{"formula": "monoclinic indium(II) selenide", "case": "freestanding sheet, 2-layer stack", "experiment": "InSe (layered, R3m): electron affinity 4.45 eV (few layers)", "xc": "HSE06@PBE", "electron affinity [eV]": 3.73}
{"formula": "θ-CuAl₂ (101) surface", "sg": "I4/mcm", "case": "film thickness 9.4 Å", "xc": "DFT-r2SCAN", "N(E) within ~0.2 eV of E_F [states/eV per atom]": 0.342}
{"formula": "hexagonal gallium monotelluride", "case": "freestanding sheet, 3-layer stack", "experiment": "GaTe (C2/m): ionisation energy 4.95 eV", "xc": "PBE+D3", "ionization energy [eV]": 4.69}
{"formula": "ordered HfS₀.₅Se₁.₅", "sg": "P3̄m1", "experiment": "HfS0.5Se1.5 (alloy, P-3m1): band gap 1.35 eV (300 K, optical absorption edge)", "xc": "PBE+D3(BJ)", "calculated minimum direct energy gap [eV]": 0.539}
{"formula": "MoGeSi", "sg": "I4mm", "xc": "DFT (LDA)", "bulk modulus B [GPa]": 205}
{"formula": "CoFeSr₂O₆", "sg": "Fm3̄m", "case": "neutral Co on the Fe site, supercell size: 40 atoms", "xc": "DFT (LDA)", "avg. 1NN radial relaxation around the defect (+ outward, − inward) [Å]": 0.014, "largest host-atom relaxation distance [Å]": 0.014}
{"formula": "AgCoV (100) surface", "sg": "Imm2", "case": "film thickness 6.0 Å", "xc": "DFT-PBE", "remark": "doubtful", "average nearest-neighbor distance [Å]": 2.343, "film thickness t from the outermost nuclear positions [Å]": 5.095, "minimum atomic pair distance r_min [Å]": 2.221}
{"formula": "ordered Sn₀.₅Ge₀.₅ (112̄0) surface", "sg": "R3̄m", "case": "4.4 Å slab, dangling bonds saturated with H", "xc": "DFT-PBE", "ionization energy [eV]": 5.00}
{"formula": "dibismuth tritelluride (Bi₂Te₃)", "sg": "R3̄m", "case": "freestanding sheet, 2-layer stack", "experiment": "Bi2Te3 (rhombohedral tetradymite, R-3m): band gap 0.14 eV (film, 10 layers, 300 K, ARPES)", "xc": "PBE+D3(BJ)", "calculated band gap [eV]": 0.56}
{"formula": "Na3In", "sg": "I4/mmm", "case": "neutral In vacancy, 32-atom cell", "xc": "DFT (LDA)", "N(E) within ~0.4 eV of E_F [states/eV per atom]": 0.487}
{"formula": "YKS₂ (112̄0) surface", "sg": "R3̄m", "case": "film thickness 6.1 Å", "xc": "PET-MAD-S 1.6 (machine-learned potential)", "surface energy σ [J/m2]": 0.86}
{"formula": "ordered Sc₀.₅In₀.₅N", "sg": "P2/m", "case": "neutral Sc on the In site (site 1 of 2), 24-atom supercell, referenced to the pure elements", "xc": "MACE-MPA-0 (machine-learned potential)", "formation enthalpy [eV]": -4.58}
{"formula": "Si₃As₃N (0001) surface", "sg": "P6₃/m", "case": "film thickness 9.6 Å", "xc": "PBE+D3", "remark": "doubtful: it includes the strain energy of another functional's geometry", "surface energy σ [J/m2]": 0.16}
{"formula": "PtSSe", "sg": "C2/m", "case": "Br-on-S substitution, 1-in-12 replacement", "xc": "PBE+D3(BJ)", "ΔE_sub [eV]": 0.78}
{"formula": "ordered InP₀.₅Sb₀.₅", "sg": "P3m1", "xc": "DFT-PBE", "a-axis length [Å]": 4.436, "unit-cell parameter c [Å]": 7.323, "ρ [g/cc]": 5.088, "average nearest-neighbor distance [Å]": 2.659, "minimum atomic pair distance r_min [Å]": 2.586}
{"formula": "MgTi (110) surface", "sg": "Pm3̄m", "case": "film thickness 11.8 Å", "xc": "DFT-PBEsol", "average nearest-neighbor distance [Å]": 2.837, "film thickness t from the outermost nuclear positions [Å]": 10.31, "minimum atomic pair distance r_min [Å]": 2.739}